compound; symmetry; system; measured; theory; remark; result
PtAg6Au8; R-3; -; -; DFT (r2SCAN); -; "field gradient Vzz (Pt) -3.96 ×10²¹ V/m²; field gradient's asymmetry (Pt) 0.00"
SrLaInO4; Pca21; La on the In site (LaIn), in the growth regime where the defect forms most readily; -; r2SCAN with HSE06 band edges; -; formation energy with Fermi level in mid gap 1.05 eV
tetragonal SrTiO3; I4/mcm; Cl on O's site, site 4a at 0 0 0.25, in the growth that favours it most; -; r2SCAN with HSE06 band edges; "further charges may be stable; By its imaginary polar vibration the perfect crystal would distort at 0 K, and these numbers are for the undistorted form"; formation energy with Fermi level at valence band top (charge +1) -0.89 eV
Rb3NaIr2O9; P63/mmc; 193Ir Mössbauer resonance; -; DFT (r2SCAN); -; "quadrupole splitting (Ir) -0.72 mm/s; field gradient Vzz (Ir) -4.66 ×10²¹ V/m²; field gradient's asymmetry (Ir) 0.00"
Mn(SeO4)2; C2/m; -; -; r2SCAN+rVV10; -; "rms displacement at 298 K (O, a) 0.137 Å; rms displacement at 298 K (O, b) 0.168 Å; rms displacement at 298 K (O, c) 0.114 Å"
Ru2Ir; C2/m; -; -; DFT (r2SCAN); -; "field gradient Vzz (Ir) -1.22 ×10²¹ V/m²; field gradient's asymmetry (Ir) 0.13; quadrupole coupling size (Ir) 24.1 MHz; highest NQR line (Ir) 12.1 MHz"
Zr6FeSe2; P-62m; -; -; r2SCAN with spin–orbit coupling; -; "magnetic anisotropy constant 0.30 MJ/m³; magnetic anisotropy energy 0.33 meV per magnetic atom"
VSiF6; R-3; -; -; r2SCAN with spin–orbit coupling; -; "magnetic anisotropy constant -0.012 MJ/m³; magnetic anisotropy energy -0.0068 meV per magnetic atom"
WO3; P21/c; H on the O site (HO), at (0.04, 0.54, 0.28), Wyckoff 4e, for the growth condition that minimizes the defect's E_f; -; r2SCAN with HSE06 band edges; further charges may be stable; formation energy with Fermi level in mid gap 0.70 eV
Pb5I2F8; R3m; free holes; -; r2SCAN with spin–orbit coupling; -; "highest power factor over relaxation time (300 K) 3.1 ×10¹⁰ W/(m K² s); highest power factor over relaxation time (600 K) 8.5 ×10¹⁰ W/(m K² s); highest power factor over relaxation time (900 K) 15 ×10¹⁰ W/(m K² s)"
pyrochlore Tb2Ti2O7; -; -; -; DFT (r2SCAN); -; electron polaron mass 2.2 m_e
KAg2SbS4; I-42m; on the r2SCAN+rVV10 structure; -; G0W0 from r2SCAN, plus r2SCAN's shift by spin-orbit coupling; -; calculated least direct gap 2.47 eV
LaScPt2Sn2; P-3m1; -; -; DFT (r2SCAN); -; "field gradient Vzz (Pt) 17.9 ×10²¹ V/m²; field gradient's asymmetry (Pt) 0.00"
cubic PbSe(111) with a hexagonal WS2(0001) overlayer; -; -; -; r2SCAN+rVV10 with HSE06 band edges; this method missed its lab check; conduction offset (film less substrate) 0.24 eV
Mn2WGe; Pmmm; -; -; DFT (r2SCAN); The state that began with all its spins parallel lies 26 meV per spin above this order in r2SCAN, which is far more than in the model. So its spins don't follow the model, and none of these values can be relied on; Curie Weiss temperature 1440 K
monolayer MoTe2 on MoSi2(110); -; -; -; r2SCAN+rVV10; -; change of vacuum level on adding the sheet -0.055 eV
V2FeB2; P4/mbm; -; -; r2SCAN with spin–orbit coupling; -; "orbital moments (spins along c, Fe) 0.029 μB; orbital moments (spins along a, Fe) 0.034 μB"
interface between Pd and Cd2SeTe(001); -; -; -; r2SCAN with HSE06 band edges; "this method failed a lab check: a barrier's change between two contacts on one III–V crystal; this method failed a lab check: a barrier's change between two nitrides or other such compounds on Si or Ge"; electron barrier 0.19 eV
LaYIr2Ga2; P-3m1; 193Ir Mössbauer resonance; -; DFT (r2SCAN); -; "quadrupole splitting (Ir) 5.22 mm/s; field gradient Vzz (Ir) 33.8 ×10²¹ V/m²; field gradient's asymmetry (Ir) 0.00"
interface between Lu and InGaAs2(110); -; -; -; DFT (r2SCAN); -; interface energy -3.70 J/m²
Hg2(AsO4)F; C2/c; La on the Hg site (LaHg), 8f site at (0.05, 0.25, 0.49), in equilibrium with the host's decomposition products; -; r2SCAN with HSE06 band edges; further charges may be stable; formation energy with Fermi level at valence band top (charge +1) -0.40 eV
rhombohedral LaAlO3; R-3c; O monovacancy complexed with Mg on the Al site (VO–MgAl); -; hybrid DFT (HSE06); a level of Mg_Al–v_O may be missing; "binding energy (positive if they attract) (Mg_Al(0) + v_O(+2) → Mg_Al–v_O(+2)) 0.28 eV; binding energy (positive if they attract) (Mg_Al(-1) + v_O(+2) → Mg_Al–v_O(+1)) 0.44 eV; binding energy (positive if they attract) (Mg_Al(-1) + v_O(+1) → Mg_Al–v_O(0)) 0.32 eV; binding energy (positive if they attract) (Mg_Al(-1) + v_O(0) → Mg_Al–v_O(-1)) 0.11 eV"
SrMnO2Cl; Cmcm; -; -; DFT (r2SCAN); -; "mean field temperature 244 K; Curie Weiss temperature -257 K; magnon bandwidth 31 meV; fastest magnon speed 13 km/s"
zircon DyVO4; -; structure relaxed at the r²SCAN level; band gap 3.65 eV (powder, diffuse reflectance); G0W0 from r2SCAN; 4f levels left out; calculated least direct gap 4.93 eV
ordered Sr0.8Ca0.2O; I4/m; N on the O site (NO), Wyckoff 2b, (x, y, z) = (0, 0, 0.5); -; r2SCAN with HSE06 band edges; -; "zero phonon line (hole capture at charge -1) 2.58 eV; relaxation energy (hole capture at charge -1) 0.88 eV; mean phonon energy (hole capture at charge -1) 43 meV; lower bound on the Huang Rhys factor (hole capture at charge -1) 20.3; classical barrier to nonradiative capture (hole capture at charge -1) 0.82 eV; emission peak if radiative (hole capture at charge -1) 1.70 eV"
MnMoTeO6; P21212; T = 300 K; -; r2SCAN+U+rVV10; -; "frequency below which heat is carried (50%) 52 cm-1; frequency below which heat is carried (90%) 207 cm-1"
Cu2AuSn; Ama2; 197Au Mössbauer resonance; -; DFT (r2SCAN); -; "quadrupole splitting (Au) 0.79 mm/s; field gradient Vzz (Au) 7.34 ×10²¹ V/m²; field gradient's asymmetry (Au) 0.33"
GeRuS; Pmn21; -; -; r2SCAN with spin–orbit coupling; The undoped crystal's own electrons and holes change the coefficient by 10 μV/K or more up to 10¹⁸ per cm³ at 600 K and up to 10¹⁹ at 900 K, and the second set's often at heavier doping and lower temperature too. Those values, of which some even have their sign reversed, hang on the gap, and on giving electrons and holes the same relaxation time. r2SCAN usually makes a gap too narrow; "undoped Seebeck coefficient (c, 300 K) 322 μV/K; undoped Seebeck coefficient (c, 900 K) -3 μV/K"
amorphous germanium-tellurium-selenium (7 at.% Ge, 55 at.% Te and 38 at.% Se); -; -; -; DFT (r2SCAN); -; static dielectric constant 24.061
Ni2Rh4Sn2B; I4/mmm; neutral Sn monovacancy (VSn), tin chemical potential at its upper limit; -; DFT (r2SCAN); ends as Ni on Sn's site, 4.8 Å from a vacancy of Ni; formation energy 2.9 eV
Ba7TeSe5; Cmcm; -; -; r2SCAN+rVV10; -; "energy above hull 37 meV/atom; cohesive energy 4.56 eV/atom; states at Fermi level 0.29 per eV per atom; unenhanced Sommerfeld coefficient 9.0 mJ/(mol K²); density 4.93 g/cm³; formation energy with spin-orbit coupling -2.130 eV/atom"
Ti2CrMn5B2; P4/mbm; -; -; r2SCAN with spin–orbit coupling; -; "magnetic anisotropy constant 0.73 MJ/m³; magnetic anisotropy energy 0.086 meV per magnetic atom; magnetic anisotropy field 2.9 T; magnetic hardness parameter 1.50; bound on the energy product 81 kJ/m³"